Computed values

PBE run on tetragonal zircon BVO [#141], (110) surface, 10.5 Å thick layer finished: E_surf = 0.4 J m-2
PBEsol run on SnSi3Ge4 [#25], In substitutional on Si (InSi) (site 2 of 2), 16.7% In doping finished: length of lattice vector a = 4.073 Å, lattice parameter b = 7.968 Å, lattice parameter c = 5.828 Å, mean dopant-site bond length (CN = 4) = 2.582 Å, per-atom volume change ΔV/V_0 = 3.578 %
PBE+D3(BJ) run on InGa3Se2S2 [P3m1], Sb substituting for S (next to 3 Ga), 25% Sb finished: length of lattice vector a = 3.754 Å, lattice parameter c = 16.28 Å, mean dopant-site bond length (CN = 3) = 2.752 Å, per-atom volume change ΔV/V_0 = 2.761 %
PBEsol run on ZnSiO3 [C2/m] finished: average distance d_avg from Zn to the 6 nearest atoms = 2.236 Å
PBEsol run on ZrTi4N5 [#87], neutral missing N atom (VN) (next to 5 Ti and 1 Zr), calculated in a cell of 30 atoms finished: DOS within ~0.4 eV of E_F = 0.432 states/eV per atom
PBE0@PBE run on MgBe3O4 [#8], (010) surface, 4.3 Å thick layer finished: calculated direct band gap = 6.047 eV
rev-vdW-DF2 run on B31 nickel monosilicide, Au substitutional on Ni (AuNi), 12.5% Au doping finished: DOS within ~0.4 eV of E_F = 0.327 states/eV per atom
r2SCAN+D3(BJ) run on Mo2SeTe3 [#156], Br substitutional on Se (BrSe), substitution level 1/4 (remark: doubtful) finished: total spin moment m_s of the cell = 0.000 Bohr magnetons, highest spin moment of any atom = 0.000 Bohr magnetons
PBE run on RuNi [#123] finished: DOS within ~0.2 eV of E_F = 1.423 states/eV per atom
PBEsol run on YGaAlN3 [#9], Sn substitutional on Ga (SnGa), 25% Sn doping finished: length of lattice vector a = 10.37 Å, lattice parameter b = 5.840 Å, lattice parameter c = 5.170 Å, mean dopant-site bond length (CN = 4) = 2.058 Å, per-atom volume change ΔV/V_0 = 2.509 %
r2SCAN run on sinoite (disilicon dinitride oxide), neutral Cu in an interstitial position (Cu_i), calculated in a cell of 30 atoms finished: total spin moment m_s of the cell = 1 Bohr magnetons, highest spin moment of any atom = 0.229 Bohr magnetons
HSE06 run on AlIn2GaAs4 [#111] finished: calculated VBM–CBM gap = 1.1 eV
LDA run on chalcopyrite copper gallium selenide, (110) surface, 5.9 Å thick layer finished: E_vac − E_VBM = 5.4 eV
PBE+D3(BJ) run on 1T-titanium ditelluride [#164], two-dimensional structure, layer count 5 finished: calculated VBM–CBM gap = 0.0 eV [expt.: bulk TiTe2 (P-3m1): band gap = 0 eV (metallic, no gap)]
PBE+D3(BJ) run on MgCu4Sn [#216], neutral N in an interstitial position (N_i), 24-atom supercell, referenced to the pure elements (remark: doubtful: it includes the strain energy of another functional's geometry) finished: energy of formation = 2.4 eV
PET-OMat-S (machine-learned potential) run on Co2NiAl3 [#164] finished: atomic volume = 12 Å3/atom